Simulation summary

AlN, sheet, -0.8% biaxial strain in its plane; rev-vdW-DF2 (remark: without LO-TO splitting); ω<sub>max</sub>(Γ): 895 cm-1
rutile-type F<sub>2</sub>Fe; MACE-MPA-0 (machine-learned potential) (remark: without LO-TO splitting); ω<sub>max</sub>(Γ): 397 cm-1; vs experiment: highest zone-centre phonon 494 cm⁻¹ (Raman)
BaTiO3 (Amm2), +3% uniaxial strain along [100]; GGA-PBE (remark: without LO-TO splitting); ω<sub>max</sub>(Γ): 523 cm-1; vs experiment: unstrained BaTiO3 (Amm2): highest zone-centre phonon 532 cm⁻¹ (Raman scattering)
Nb<sub>2</sub>Ta<sub>3</sub> (No. 139); PET-MAD-S 1.6 (machine-learned potential) (remark: without LO-TO splitting); ω<sub>max</sub>(Γ): 167 cm-1
double perovskite Ba<sub>2</sub>LuO<sub>6</sub>Ta; GGA-PBEsol (remark: without LO-TO splitting); ω<sub>max</sub>(Γ): 823 cm-1
Cd<sub>2</sub>S<sub>3</sub>Se<sub>2</sub>Zn<sub>3</sub> (No. 160); MACE-MPA-0 (machine-learned potential) (remark: without LO-TO splitting); ω<sub>max</sub>(Γ): 305 cm-1
Ga<sub>2</sub>SeTe, isolated sheet; GGA-PBEsol (remark: without LO-TO splitting); ω<sub>max</sub>(Γ): 291 cm-1
zinc-blende CdSe; GGA-PBE (remark: without LO-TO splitting); ω<sub>max</sub>(Γ): 155 cm-1; vs experiment: zone-centre TO phonon 169 cm⁻¹ (zincblende, 300 K)
CdGeH<sub>2</sub>O<sub>4</sub> (No. 6); GGA-PBEsol (remark: without LO-TO splitting); ω<sub>max</sub>(Γ): 2214 cm-1
Co<sub>2</sub>GeSi (No. 4), +2.4% uniaxial strain along [001]; PET-MAD-S 1.6+D3(BJ) (machine-learned potential) (remark: without LO-TO splitting); ω<sub>max</sub>(Γ): 426 cm-1
PtSe<sub>2</sub>, isolated sheet; r²SCAN (remark: without LO-TO splitting); ω<sub>max</sub>(Γ): 232 cm-1
hexagonal WSi2 (P6222), -1% biaxial strain in the (11-20) plane; PET-MAD-S 1.6 (machine-learned potential) (remark: without LO-TO splitting); ω<sub>max</sub>(Γ): 446 cm-1; vs experiment: WSi2 (I4/mmm): highest zone-centre phonon 450 cm⁻¹ (film, Raman scattering)
GeSi<sub>3</sub>Sn<sub>2</sub> (No. 119); SevenNet-l3i5 (machine-learned potential) (remark: without LO-TO splitting); ω<sub>max</sub>(Γ): 325 cm-1
MgS (No. 186), at 6 GPa; GGA-PBEsol (remark: without LO-TO splitting); ω<sub>max</sub>(Γ): 455 cm-1; vs experiment: MgS (Fm-3m) at ambient pressure: highest zone-centre phonon 240 cm⁻¹ (infrared spectroscopy)
Zn2SSe (P3m1); PET-MAD-S 1.6 (machine-learned potential) (remark: without LO-TO splitting); ω<sub>max</sub>(Γ): 294 cm-1
Co<sub>4</sub>Ir<sub>2</sub>TaW (No. 38); PET-OMat-S (machine-learned potential) (remark: without LO-TO splitting); ω<sub>max</sub>(Γ): 266 cm-1
MoSeTe (No. 187); rev-vdW-DF2 (remark: without LO-TO splitting); ω<sub>max</sub>(Γ): 330 cm-1
galena (PbS) (No. 225), at 3 GPa; PET-OMAD-S (machine-learned potential) (remark: without LO-TO splitting); ω<sub>max</sub>(Γ): 104 cm-1; vs experiment: PbS (Fm-3m) at ambient pressure: highest zone-centre phonon 65.04 cm⁻¹ (300 K, zone-centre TO phonon)
CdMgO<sub>4</sub>Zn<sub>2</sub> (No. 160); GGA-PBE (remark: without LO-TO splitting); ω<sub>max</sub>(Γ): 592 cm-1
AlGaSb<sub>2</sub> (No. 160), +1.12% shear strain between [1-100] and [11-20]; CHGNet 0.3.0+D3(BJ) (machine-learned potential) (remark: without LO-TO splitting); ω<sub>max</sub>(Γ): 272 cm-1
antiperovskite CInY<sub>3</sub>, +2.4% biaxial strain in the (110) plane; r²SCAN (remark: without LO-TO splitting); ω<sub>max</sub>(Γ): 347 cm-1
Ge<sub>4</sub>Se<sub>3</sub>Te (No. 160); GGA-PBEsol (remark: without LO-TO splitting); ω<sub>max</sub>(Γ): 143 cm-1
Ge<sub>3</sub>N<sub>8</sub>Zr<sub>3</sub> (No. 166); PET-OMAD-S (machine-learned potential) (remark: without LO-TO splitting); ω<sub>max</sub>(Γ): 771 cm-1
AgCoTe<sub>4</sub> (No. 14); PET-OMat-S (machine-learned potential) (remark: without LO-TO splitting); ω<sub>max</sub>(Γ): 208 cm-1
Sn2GeSiO8 (Cmmm), -1.5% biaxial strain in the (010) plane, other dimensions held; GGA-PBEsol (remark: without LO-TO splitting); ω<sub>max</sub>(Γ): 841 cm-1
MnOSZn (No. 156), -1.5% uniaxial strain along [0001]; GGA-PBE (remark: without LO-TO splitting); ω<sub>max</sub>(Γ): 436 cm-1
CoCu<sub>2</sub>Ni (No. 119); PET-OMat-S (machine-learned potential) (remark: without LO-TO splitting); ω<sub>max</sub>(Γ): 271 cm-1
HfWSi4 (Amm2); PET-OMat-S (machine-learned potential) (remark: without LO-TO splitting); ω<sub>max</sub>(Γ): 399 cm-1
C<sub>2</sub>MoTa (No. 123); GGA-PBEsol (remark: without LO-TO splitting); ω<sub>max</sub>(Γ): 613 cm-1
Ba<sub>2</sub>InO<sub>6</sub>Ta (No. 123); GGA-PBEsol (remark: without LO-TO splitting); ω<sub>max</sub>(Γ): 751 cm-1
AlGaN<sub>2</sub> (No. 156), -1% biaxial strain in the (0001) plane; GGA-PBEsol (remark: without LO-TO splitting); ω<sub>max</sub>(Γ): 708 cm-1
lithium niobate-type MgO<sub>3</sub>Ti; GGA-PBE (remark: without LO-TO splitting); ω<sub>max</sub>(Γ): 763 cm-1; vs experiment: MgO3Ti (R-3): highest zone-centre phonon 714 cm⁻¹ (powder, 293 K, Raman spectroscopy)